Crystal	Symmetry	Case	Theory	Remark	Cell volume per atom [Å³/atom]	experiment
Al₃GaS₆	No. 146	-	PBEsol	-	17.4	-
FeCoPdRu	No. 47	-	PBEsol	-	12.4	-
KCo₂In₉	No. 191	at 2 GPa	r2SCAN	-	22.7	KCo2In9 (P6/mmm) at ambient pressure: volume = 23.63 Å³/atom (293 K, diffraction)
HfSSe	No. 10	-0.5% uniaxial strain along [001]	PBE+D3(BJ)	-	22.9	-
Mo₄IrPt₃	No. 25	-2.25% biaxial strain in the (001) plane	LDA	-	14.0	-
Na₂MoSe₄	No. 189	-	PBE	-	23.7	-
LiCuGa2S4	Ama2	-	PET-OMat-S (machine-learned potential)	-	19.6	-
Sn₂Ge₃Si₃	No. 6	+1.2% biaxial strain in the (001) plane	PET-OMAD-S (machine-learned potential)	-	24.8	-
Al3As2Sb	I-4m2	-	PBEsol	doubtful	24.9	-
Co₃PtNi₃	No. 160	-2% uniaxial strain along [0001]	EAM (force field)	-	11.5	-
TaVC₂	No. 187	-	PET-OMat-S (machine-learned potential)	-	12.1	-
cubic TiO₂	No. 225	-	PET-OMat-S+D3(BJ) (machine-learned potential)	-	9.3	TiO2 (P42/mnm): volume = 10.41 Å³/atom (diffraction)
Li3CuB4C4	P2/m	-	PBE	-	8.1	-
NiPd	No. 166	-	LDA	-	12.4	-
WMo₃S₈	No. 44	-1% biaxial strain in the (010) plane	PBE+D3(BJ)	-	17.0	-
MgCoO2	Ama2	-	PBE	-	12.6	-
FeTe₂	No. 164	-	LDA	not the ground state	22.4	FeTe2 (Pnnm): volume = 21.44 Å³/atom (diffraction)
BiMnO₃	No. 160	-1% biaxial strain in the (11-20) plane	PBE	-	12.8	-
Sr₄AlVO₈	No. 12	-	PBE	-	13.2	-
SiGe	P63/mmc	-	SCAN	-	17.8	-
A-type Eu₂O₃	-	-	MACE-MPA-0 (machine-learned potential)	-	15.0	Eu2O3 (Ia-3): volume = 16.05 Å³/atom (diffraction)
Na₂NiAlF₇ weberite	-	-	PBEsol	-	11.8	-
SnGeN2	Ima2	-	PBE	-	14.4	-
CuCoAl2	P4/mmm	-	SevenNet-l3i5 (machine-learned potential)	doubtful: it relaxed to a cell whose proportions differ from the given one's by over 8%	12.8	-